Simulation summary

r2SCAN, from the Fermi surface gives the Ra-Ba compound RaBa (Pm3̄m) a mean plasma frequency of 2.93 eV.
r2SCAN meta-GGA predicts that LiSrHS (P4/nmm) has an energy of formation of -1.4 eV/atom.
PBEsol, from the optical spectrum gives HfSiSe (P4/nmm) (wavelength: 633, thickness: 10) a plasma energy of the free electrons of 2.92 eV.
r2SCAN meta-GGA gives the V-Mn-Co-Sn compound VMnCo₃Sn (C2/m) a volume of 13 Å³/atom.
r2SCAN, of the electrons alone, at long wavelengths gives rubidium thallium chromium oxide (RbTl₂Cr₃O₁₂) (C2/m) a refractive index of 1.951 and a birefringence of 0.223.
r2SCAN, of the electrons alone gives LiAl(CN2)2 (P2/m) a birefringence of 0.570 and a refractive index of 1.889.
r2SCAN meta-GGA gives BaSrGa4 (P6/mmm) a least plasma energy over polarisations of 1.75 eV, a share of sunlight that a flat surface absorbs of 53 %, a plasmonic quality −ε1/ε2 at 633 nm of 0.33, a reflectance at 633 nm of 51 %, a transmittance of daylight through a film 10 nm thick of 53 % and a contrast of the reflectance between polarisations at 633 nm of 29 points.
r2SCAN meta-GGA predicts that RbNH₂SO₃ (Cm) has a computed band gap of 5.5 eV.
r2SCAN meta-GGA predicts that the Ni-Zn-Al compound Ni₂ZnAl (Fm3̄m) has an energy of formation of -0.5 eV/atom.
r2SCAN+rVV10 gives BaCd₂I₂Br₄ (I4/mmm) an energy of formation of -1.3 eV/atom.
r2SCAN+rVV10 gives lanthanum osmium iodide (La₂Os₂I) (P6₃/mmc) a volume of 29 Å³/atom.
r2SCAN meta-GGA predicts that lithium calcium silicide (LiCa₂Si₃) (Fmmm) has a volume of 21 Å³/atom. Experiment gives LiCa2Si3 (Pnnm) a volume of 21.59 Å³/atom (diffraction).